Simulation summary

tetragonal ferrous sulfide (space group I-4m2) by DFT (PBE) -> mean atomic volume 16.8 Å³/atom [measured: FeS (P-62c): volume 15.11 Å³/atom (diffraction)]
MnP-type nickel monosilicide (space group Pnma), [010] axis strained uniaxially by +0.5% by GFN1-xTB (tight binding) (remark: doubtful: it relaxed to a cell whose proportions differ from the given one's by over 8%) -> mean atomic volume 14.0 Å³/atom [measured: unstrained NiSi (Pnma): volume 12.09 Å³/atom (diffraction)]
cubic Ca1 Hf1 O6 Pb1 Sn1 (space group F-43m) by MACE-MPA-0 (machine-learned potential) -> mean atomic volume 13.9 Å³/atom
orthorhombic N2 Ta1 W1 (space group Pmm2), -1.5% isotropic strain within the (001) plane by MACE-MPA-0 (machine-learned potential) -> mean atomic volume 10.2 Å³/atom
monoclinic Bi1 Br8 Nb1 (space group C2/m), -1.5% isotropic strain within the (001) plane by PET-OMat-S+D3(BJ) (machine-learned potential) -> mean atomic volume 31.9 Å³/atom
delta-AuSn (space group P6₃/mmc) by DFT (r2SCAN) -> mean atomic volume 22.9 Å³/atom [measured: volume 22.35 Å³/atom (diffraction)]
hexagonal ordered W₀.₅Mo₀.₅Te₂ (space group P-6m2) by PBE+D3(BJ) -> mean atomic volume 24.2 Å³/atom
orthorhombic Ge1 O8 Si1 Sn2 (space group Pmmm), +0.5% isotropic strain within the (001) plane by PET-OMat-S+D3(BJ) (machine-learned potential) -> mean atomic volume 10.8 Å³/atom
goethite (HFeO₂), +3% isotropic strain within the (010) plane by SevenNet-0 (machine-learned potential) -> mean atomic volume 9.3 Å³/atom [measured: unstrained HFeO2 (Pnma): volume 8.63 Å³/atom (273 K, diffraction)]
monoclinic Hf1 O6 Si2 (space group C2) by SevenNet-l3i5 (machine-learned potential) -> mean atomic volume 16.2 Å³/atom
orthorhombic Ge1 Si1 Sn1 (space group Imm2), [100] axis strained uniaxially by +2% by DFT (r2SCAN) -> mean atomic volume 25.8 Å³/atom
Sr2InPS6 (space group Pmm2) by PET-OMat-S (machine-learned potential) -> mean atomic volume 24.7 Å³/atom
CuAl3 (space group P4/mmm) by PET-OMAD-S (machine-learned potential) -> mean atomic volume 14.6 Å³/atom
cubic Ba1 O6 Pb1 Ti2 (space group Fm-3m), pressure: 4 GPa by PET-MAD-S 1.6 (machine-learned potential) -> mean atomic volume 12.2 Å³/atom
monoclinic Al2 As2 La1 Rb1 (space group Pm) by PET-OMAD-S (machine-learned potential) -> mean atomic volume 31.8 Å³/atom
orthorhombic Al1 As1 Ni2 (space group Pmc2₁) by PET-OMat-S (machine-learned potential) -> mean atomic volume 13.5 Å³/atom